DFT results

formula  space group  system  observed  method  remark  E_vac − E_F [eV]
Ni2GaAs  Pmn21  (100)-oriented surface, 3.5 Å thick layer  -  LDA  -  4.6
SrAg2AlSb  I4mm  (100)-oriented surface, 8.9 Å thick layer  -  PBE  -  3.1
nickeline (NiAs)  -  (11-20)-oriented surface, 9.1 Å thick layer  -  r²SCAN  -  5.0
AuSn4  -  (001)-oriented film, approximately 10 Å thick, with Sb on the outermost Sn sites  -  rev-vdW-DF2  -  4.4
TiVCo2Si2  Pmn21  (100)-oriented surface, 5.4 Å thick layer  -  r²SCAN  -  4.7
TiMoTe4  Pmn21  2D slab, N = 2 layers  -  r2SCAN+rVV10  doubtful  5.2
fcc Ir  Fm-3m  (110) surface, 6.8 Å film  work function 5.42 eV (fcc, single crystal, (110) face, field emission retarding potential)  PBE  -  4.7
HfTiGe2  Amm2  (010)-oriented surface, 3.8 Å thick layer  -  r2SCAN+rVV10  -  4.2
TiMoCo2Si2  Pmn21  (100)-oriented surface, 7.2 Å thick layer  -  revPBE  -  4.1
Ni2In3  -  (0001)-oriented film, thickness ≈ 10 Å  -  vdW-DF  -  4.0
Na  Pm-3n  (001) surface, 14.1 Å film  Na (Im-3m): work function 2.75 eV  PW91  -  2.6
TiSe  Pnma  (100)-oriented surface, 9.6 Å thick layer  -  RPBE  doubtful: the cells may differ in a second way, such as a distortion that only some of them made, so their differences needn't come from the stated change  4.6